Q: What does DFT (PBE) give for a neutral Mo monovacancy (V$_\text{Mo}$) in Mo1 Se4 W1 [P$\bar{6}$m2] (supercell of 24 atoms)?
A: The computed widest gap near the Fermi level is 0.241 eV and the computed gap between filled and empty levels is 0.000 eV.
In experiments on Mo0.5W0.5Se2 (monolayer, P63/mmc), the optical gap is 1.65 eV (monolayer, 12 K, photoluminescence).

Q: What does mBJ give for Ge1 Si3 [Pmm2] (+1% biaxial strain in the (100) plane ({110} of the parent cubic lattice))?
A: The computed widest gap near the Fermi level is 0.997 eV and the computed gap between filled and empty levels is 0.997 eV.

Task: estimate the HSEsol result for Hg2 S3 Zn1 [P3m1].
Answer: computed widest gap near the Fermi level 0.831 eV and computed gap between filled and empty levels 0.831 eV

Task: estimate the r2SCAN meta-GGA result for Ge at the P position (Ge$_\text{P}$) (site 3 of 3) in As1 Ga2 P1 [C2] (site fraction 1/9).
Answer: computed widest gap near the Fermi level 0.929 eV and computed gap between filled and empty levels 0.000 eV
In experiments on undoped GaP0.5As0.5 (alloy, F-43m), the band gap is 2.05 eV.

Task: estimate the DFT (PBEsol) result for a neutral S vacancy (site 2 of 3) in Hf2S3Se [P3m1] (24-atom cell) (remark: doubtful: the moment doesn't fit the electron count, so bands are partly filled on this k-mesh).
Answer: computed widest gap near the Fermi level 0.476 eV and computed gap between filled and empty levels 0.000 eV

Task: estimate the HSE06 hybrid DFT result for Sb at the S position (Sb$_\text{S}$) in Cd4 S1 Se1 Te2 [Pm] (site fraction 1/4).
Answer: computed widest gap near the Fermi level 0.904 eV, computed gap between filled and empty levels 0.054 eV and largest spin moment on one atom 0.118 μB

Task: estimate the HSE06@PBE result for Ga4Al3As7 [R3m].
Answer: computed widest gap near the Fermi level 1.607 eV and computed gap between filled and empty levels 1.607 eV

Task: estimate the HSE06 hybrid DFT result for a 2D slab of Ge1 S1 Se5 Sn2.
Answer: computed widest gap near the Fermi level 1.327 eV and computed gap between filled and empty levels 1.327 eV

Task: estimate the WC result for Sb at the Cd position (Sb$_\text{Cd}$) in Cd1 Mg2 Te4 Zn1 [P3m1] (site fraction 1/4) (remark: doubtful: the moment doesn't fit the electron count, so bands are partly filled on this k-mesh).
Answer: computed widest gap near the Fermi level 0.374 eV and computed gap between filled and empty levels 0.000 eV

Task: estimate the HSE06@PBE result for a neutral Te monovacancy (V$_\text{Te}$) in wurtzite cadmium(II) telluride [P6$_{3}$mc] (supercell of 36 atoms).
Answer: computed widest gap near the Fermi level 1.789 eV and computed gap between filled and empty levels 1.789 eV
In experiments on CdTe (P63mc), the band gap is 1.47 eV (film, UV-Vis absorption).

Task: estimate the DFT (PBEsol) result for Mn substituting for Cd in wurtzite CdS [P63mc] (1 in 18).
Answer: computed widest gap near the Fermi level 0.904 eV and computed gap between filled and empty levels 0.904 eV
As measured, undoped CdS (P63mc) has a band gap of 2.5 eV (298 K).

Q: What does HSE06 hybrid DFT give for C5 Si4 Sn1 [P3m1]?
A: The computed widest gap near the Fermi level is 1.726 eV and the computed gap between filled and empty levels is 1.726 eV.